cubic MnSn4 (space group No. 229) / MACE-MPA-0 (machine-learned potential) (remark: without LO-TO splitting) / highest zone-center phonon 219 cm-1
tetragonal SrMnIrP2 (space group No. 119) / HSE06 (remark: without LO-TO splitting) / highest zone-center phonon 419 cm-1
tetragonal Rh2PtIn (space group No. 123) / HSE06 (remark: without LO-TO splitting) / highest zone-center phonon 224 cm-1
rhombohedral In7PAs5Sb (space group No. 160) / r2SCAN (remark: without LO-TO splitting) / highest zone-center phonon 310 cm-1
tetragonal W5Cr (space group No. 123), on the lattice of V5Cr / PBEsol (remark: without LO-TO splitting) / highest zone-center phonon 374 cm-1
rhombohedral SrNiAuCd (space group No. 160), +3% biaxial strain in the (11-20) plane / SevenNet-l3i5 (machine-learned potential) (remark: without LO-TO splitting) / highest zone-center phonon 176 cm-1
tetragonal Pt2AuCu (space group No. 99) / PET-OMAD-S (machine-learned potential) (remark: without LO-TO splitting) / highest zone-center phonon 215 cm-1
MgZn5CdTe7 (space group Cm) / MACE-MPA-0 (machine-learned potential) (remark: without LO-TO splitting) / highest zone-center phonon 242 cm-1
rhombohedral CaCd2Zn2Te5 (space group No. 160), +1.5% uniaxial strain along [0001] / PET-MAD-S 1.6 (machine-learned potential) (remark: without LO-TO splitting) / highest zone-center phonon 232 cm-1
tetragonal AgCuPS4 (space group No. 82) / PET-OMAD-S (machine-learned potential) (remark: without LO-TO splitting) / highest zone-center phonon 515 cm-1
orthorhombic Sr2Bi2O7 (space group No. 74) / r2SCAN (remark: without LO-TO splitting) / highest zone-center phonon 681 cm-1
monoclinic CaH4O2Br2 (space group No. 12) / SevenNet-0 (machine-learned potential) (remark: without LO-TO splitting) / highest zone-center phonon 3477 cm-1
orthorhombic Cl3F (space group No. 36), at 6 GPa / PET-OMAD-S+D3(BJ) (machine-learned potential) (remark: without LO-TO splitting) / highest zone-center phonon 464 cm-1
MoAl2 (space group Cmmm), on the lattice of TaAl2 / SevenNet-l3i5 (machine-learned potential) (remark: without LO-TO splitting) / highest zone-center phonon 345 cm-1
trigonal W2Mo2S7Se (space group No. 156) / rVV10 (remark: without LO-TO splitting) / highest zone-center phonon 442 cm-1
orthorhombic Ga3Al2AsSb4 (space group No. 44), -0.75% uniaxial strain along [010] / HSE06 (remark: without LO-TO splitting) / highest zone-center phonon 352 cm-1
zinc-blende GaAs (space group F-43m), +4.5% shear strain between [001] and [110] / PET-OMAD-S (machine-learned potential) (remark: without LO-TO splitting) / highest zone-center phonon 262 cm-1 [lab value: unstrained GaAs (F-43m): highest zone-centre phonon 269.1 cm⁻¹ (polycrystal, 295 K, micro-Raman)]
monoclinic CdHgSe2 (space group No. 8), -0.75% biaxial strain in the (001) plane / Stillinger-Weber (force field) (remark: without LO-TO splitting) / highest zone-center phonon 248 cm-1
Pd2In3 (space group P-3m1), -2.4% biaxial strain in the (0001) plane / r2SCAN (remark: doubtful: the k-mesh, or the interpolation on it, may be too coarse; without LO-TO splitting) / highest zone-center phonon 190 cm-1
tetragonal LiIn2SbTe2 (space group No. 119) / r2SCAN (remark: without LO-TO splitting) / highest zone-center phonon 314 cm-1
hexagonal AuCuIn2O4 (space group No. 187), at 4 GPa / PBEsol (remark: without LO-TO splitting) / highest zone-center phonon 715 cm-1
rhombohedral Ba3Lu4O9 (space group No. 155) / SevenNet-l3i5 (machine-learned potential) (remark: without LO-TO splitting) / highest zone-center phonon 670 cm-1
trigonal CdHg3Zn2Se6 (space group No. 156) / PET-MAD-S 1.6 (machine-learned potential) (remark: without LO-TO splitting) / highest zone-center phonon 223 cm-1
cubic Sr6AlFeO2 (space group No. 225), -1% uniaxial strain along [111] / PBEsol (remark: without LO-TO splitting) / highest zone-center phonon 305 cm-1